{"compound": "rock-salt NaBr", "space_group": "Fm-3m", "system": "+1% uniaxial strain along [001]", "method": "r2SCAN+D3(BJ)", "volume [Å³ per atom]": 26, "experimental value": "unstrained NaBr (Fm-3m): volume 26.65 Å³/atom (305 K, diffraction)"}
{"compound": "tetragonal AlBP₂", "space_group": "P4̄m2, tetragonal", "system": "at 10 GPa", "method": "r2SCAN", "volume [Å³ per atom]": 15}